Crystal & Space group & System & Theory & Remark & Result & experiment \\
\hline
Ba2Ir2Sn2B & C2/m & - & DFT (r2SCAN) & - & V_zz at the Ir nucleus 4.63 ×10²¹ V/m²; asymmetry parameter of the electric field gradient at Ir 0.23 & - \\
YBiSe3 & R3m, #160 & - & r2SCAN+rVV10 and r2SCAN & - & polaron-renormalised hole mass 1.5 m_e & - \\
Tl2MnGeBr6 & R-3, #148 & - & r2SCAN + SOC & - & manganese orbital moment m_orb for the [1 0.07 0.03] spin direction 0.014 μB; manganese orbital moment m_orb for the [0.38 1 0.35] spin direction 0.014 μB & - \\
AuAlSe2 & P21/m & 197Au Mössbauer spectrum & r2SCAN+rVV10 & - & electric quadrupole splitting at the gold nucleus 3.78 mm/s; V_zz at the Au nucleus 35.6 ×10²¹ V/m²; asymmetry parameter of the electric field gradient at Au 0.04 & - \\
NbFePt3 & C2/c, #15 & - & r2SCAN + SOC & - & Fe orbital moment for magnetization along the b axis 0.057 μB; niobium orbital moment m_orb for the [0.54 0 1] spin direction -0.026 μB; iron orbital moment m_orb for the [0.54 0 1] spin direction 0.054 μB & - \\
Ti2FeIn & P4/mmm, #123 & - & DFT (r2SCAN) & With all its spins parallel, the crystal lies 20 meV per spin above this order in r2SCAN, which is far more than in the model. So its spins don't follow the model, and none of these values can be relied on & mean spins by Hirshfeld partitioning (Fe) 1.95 μB & - \\
Ba3BiHf2O9 & P-3m1, #164 & - & r2SCAN shifted to the HSE06 gap & - & refractive index at 589 nm (E ⊥ c) 2.02; index of refraction for c-polarized light (589 nm) 2.01 & - \\
Co2PdNb4Se12 & C2/m, #12 & electron carriers & r2SCAN + SOC & The undoped crystal's own electrons and holes change the coefficient by 10 μV/K or more up to 10²⁰ per cm³ at 300 K, up to 10²⁰ at 600 K and up to 10²⁰ at 900 K, and the second set's often at heavier doping and lower temperature too. Those values hang on the overlap, and on giving electrons and holes the same relaxation time. r2SCAN can close a real gap & Seebeck coefficient at 300 K and a carrier concentration of 1e+19 cm⁻³ -29 μV K⁻¹; Seebeck coefficient at 300 K and a carrier concentration of 1e+20 cm⁻³ -43 μV K⁻¹ & - \\
Sr5Ca7 & Pmm2, #25 & - & DFT (r2SCAN) & - & Fermi-level density of states 0.39 per eV per atom & - \\
LaMg3Ir & P21/m, #11 & - & DFT (r2SCAN) & - & asymmetry parameter of the electric field gradient at La 0.48; V_zz at the Ir nucleus 32.6 ×10²¹ V/m²; asymmetry parameter of the electric field gradient at Ir 0.69 & - \\
CrSb2 & P-1 & - & DFT (r2SCAN) & - & energy above hull (E_hull) 159 meV atom⁻¹; cohesive energy E_c 2.80 eV per atom; DOS at the Fermi level 0.17 per eV per atom; Sommerfeld parameter γ from the bare DOS at E_F 1.17 mJ/(mol K²); ρ_calc 6.43 g/cc; DFT+SOC formation energy 0.061 eV per atom & CrSb2 (Pnnm): Sommerfeld coefficient 0 mJ/(mol K²) (roughly, within experimental error, below 7 K, from the heat capacity, on a single crystal); CrSb2 (loellingite, Pnnm): density 7.24 g/cm³ \\
CaHfTi2O7 & P-1, #2 & Ti on the Hf site, site 2i at 0.5 0.76 0.97, in the growth that favours it most & r2SCAN with HSE06 band edges & - & E_f(q = 0, E_F = E_VBM) 0.26 eV & - \\
Sc3MnC3 & Cmcm, #63 & - & r2SCAN + SOC & - & magnetocrystalline anisotropy constant 0.031 MJ/m³; E_MAE 0.018 meV per magnetic atom & - \\
Fe2AlB2 & P4/mbm, #127 & - & DFT (r2SCAN) & - & C* 5 & - \\
Tl3DyBi2Se6 & C2/m & - & r2SCAN+rVV10 & 4f levels left out & calculated E_g (with SOC) 0.54 eV; calculated spin-orbit-corrected direct band-gap energy 0.94 eV & - \\
Fm-3m PbSe(100) on P43212 Y2Ge2O7(001) & - & - & r2SCAN+rVV10 & - & ideal work of separation (W_sep) 0.65 J/m^2; shortest interfacial contact distance 2.21 Å; interface dipole -1.02 eV & - \\
calcium tin oxide (CaSnO3) & R-3, #148 & Cr-for-Sn substitution, in the growth that favours it most & r2SCAN with HSE06 band edges & - & formation energy with the Fermi level at midgap 1.01 eV & - \\
In6IrO12 & R-3, #148 & Ir-193 Mossbauer data & DFT (r2SCAN) & - & electric quadrupole splitting at the iridium nucleus 0.84 mm/s; V_zz at the Ir nucleus 5.45 ×10²¹ V/m²; asymmetry parameter of the electric field gradient at Ir 0.03 & - \\
AgAlGeS4 & I-4, #82 & - & DFT (r2SCAN) & - & square root of the per-axis mean-square displacement (MSD) of Ag at 0 K 0.053 Å; square root of the per-axis mean-square displacement (MSD) of Al at 0 K 0.053 Å; square root of the per-axis mean-square displacement (MSD) of Ge at 0 K 0.043 Å; square root of the per-axis mean-square displacement (MSD) of S at 0 K 0.054 Å & - \\
Rb4U3S10 & Cmmm, #65 & - & r2SCAN+rVV10 & - & depth of the other spin channel's band edge below the valence band maximum 0.03 eV; opposite-spin conduction band edge above the CBM 0.02 eV & - \\
Ti4RuBi2 & I4/mcm, #140 & - & DFT (r2SCAN) & - & magnetic transition temperature from mean-field theory (MFT) 139 K; θ_CW 139 K & - \\
Tl3Cr2UTe6 & C2/m, #12 & - & r2SCAN+rVV10 & - & 6s orbital population per Tl atom (occupied states) 1.9; occupied Tl 6s band centre relative to E_F -5.52 eV; 6p orbital population per Tl atom (occupied states) 1.1; 3d orbital population per Cr atom (occupied states) 4.8; occupied Cr 3d band centre relative to E_F -2.36 eV; 6d orbital population per U atom (occupied states) 2.3 & - \\
Rb3CuO2 & P21/c, #14 & electron carriers & r2SCAN + SOC & - & Seebeck coefficient at 600 K and a carrier concentration of 1e+21 cm⁻³ -43 μV K⁻¹ & - \\
KZr(HPO4)(PO4) & P2/c & interstitial H & DD-RSH-CAM & - & (1+/1-) CTL above the VBM 6.22 eV; (1+/1-) CTL below the CBM 2.88 eV & - \\
Li8TaNb7O24 & R3 & F on O's site, site 9b at 0.02 0.67 0.22, in the growth that favours it most & r2SCAN with HSE06 band edges & further charges may be stable & formation energy with the Fermi level at midgap -1.01 eV & - \\
FeAl2Si2 & C2/m, #12 & - & DFT (r2SCAN) & - & elastic tensor component C11 281 GPa; elastic tensor component C12 96.9 GPa; elastic tensor component C13 63.9 GPa; elastic tensor component C22 205 GPa; elastic tensor component C23 89.7 GPa; elastic tensor component C33 262 GPa & - \\
Ba4Sn3O10 & I4/mmm, #139 & Al-for-Sn substitution, site 2a at 0 0 0, in the growth that favours it most & r2SCAN with HSE06 band edges & - & formation energy with the Fermi level at midgap 1.44 eV & - \\
Y12Ni6Bi & Im-3, #204 & - & DFT (r2SCAN) & - & Curie point temperature 5.8 K; magnetic transition temperature from mean-field theory (MFT) 7.3 K; θ_CW 7.3 K; width of the magnon spectrum 23 meV & - \\
Y4Ni3Pt & Pmm2, #25 & - & DFT (r2SCAN) & - & V_zz at the Pt nucleus 17.6 ×10²¹ V/m²; asymmetry parameter of the electric field gradient at Pt 0.21 & - \\
Y2Fe3Ir & P63/mmc, #194 & Ir-193 Mossbauer data & DFT (r2SCAN) & - & electric quadrupole splitting at the iridium nucleus -2.82 mm/s; V_zz at the Ir nucleus -18.3 ×10²¹ V/m²; asymmetry parameter of the electric field gradient at Ir 0.00 & - \\
zirconium diphosphide (ZrP2) & Pnma, #62 & electron carriers & r2SCAN + SOC & The undoped crystal's own electrons and holes change the coefficient by 10 μV/K or more up to 10²¹ per cm³ at 300 K, up to 10²¹ at 600 K and up to 10²¹ at 900 K, and the second set's often at heavier doping and lower temperature too. Those values hang on the overlap, and on giving electrons and holes the same relaxation time. r2SCAN can close a real gap. HSE06 gives these bands no gap & Seebeck coefficient at 600 K and a carrier concentration of 1e+18 cm⁻³ -8 μV K⁻¹; Seebeck coefficient at 600 K and a carrier concentration of 1e+19 cm⁻³ -8 μV K⁻¹ & - \\
double perovskite Ba2MgMoO6 & - & K-for-Ba substitution, in the growth that favours it most & r2SCAN with HSE06 band edges & - & E_f(q = -1, E_F = E_VBM) 2.66 eV & - \\